Computed values

formula & space group & case & functional & result & expt. \\
\hline
Sn$_6$H$_{16}$O$_4$P$_2$ & P$\bar{1}$, triclinic & +1.5% (100) biaxial strain & HSE06+D3 & longest Sn–X distance (X = first-shell neighbor) 1.714 angstrom; strain perpendicular to the (100) plane -1.743 % & - \\
Fe2Co7Pt3 & Cm & - & EAM (force field) & VRH shear modulus G 48.77 GPa; Young's modulus (Voigt–Reuss–Hill average) 134.5 GPa; Poisson's ratio (Hill) 0.379; longitudinal acoustic velocity (polycrystalline average) 4.405 km/s; speed of sound (shear waves, polycrystal) 1.943 km/s; Debye temperature Θ$_D$ from the average sound velocity 286.1 K & - \\
TiAu$_2$ & P6/mmm, hexagonal & - & MACE-MPA-0 (machine-learned potential) & volume 17.3 Å3/atom & TiAu2 (I4/mmm): volume 16.74 Å³/atom (diffraction) \\
Cd2Hg2ZnSe5 & I-4m2 & +1% uniaxial strain along [001] & DFT-r2SCAN & computed E$_g$ 0.26 eV & - \\
Al2TeO6 & P-31m & - & RPA@r2SCAN & ΔH$_f$ -2.37 eV per atom & - \\
PdBiSn & R3m, rhombohedral & - & PBEsol+DMFT & largest local d moment surviving at long times in the paramagnet 0.000 Bohr magnetons; maximum instantaneous local moment of a d shell 0.696 Bohr magnetons; quasiparticle mass enhancement factor m*/m$_b$ 1.006 & - \\
ordered Mg$_{0.5}$Cd$_{0.5}$Pd$_2$Ga & P4/mmm, tetragonal & - & vdW-DF2 & volume 17.5 Å3/atom & - \\
YAgSSe & P21 & at 6 GPa & mTASK & effective mass of electrons 0.44 mₑ & - \\
CuNiAl$_{12}$ & R$\bar{3}$, rhombohedral & -1% strain applied along the [11$\bar{2}$0] axis & DFT-r2SCAN & c-axis length 13.61 angstrom; D$_{calc}$ 3.552 g/cm³; average nearest-neighbor distance 2.695 angstrom; shortest Cu–neighbor distance in the first coordination shell 2.726 angstrom; longest Cu–X distance (X = first-shell neighbor) 2.786 angstrom & - \\
cubic K2SnCl6 & Fm-3m & - & WC & effective mass of electrons 0.41 mₑ & - \\
BaP2O4H4 & Ccce & +1% uniaxial strain along [001], other dimensions held & HSE06+D3(BJ) & computed E$_g$ 6.52 eV & - \\
Ba$_2$CdF$_6$ & I4/mmm, tetragonal & - & TASK & computed smallest direct gap 7.577 eV & - \\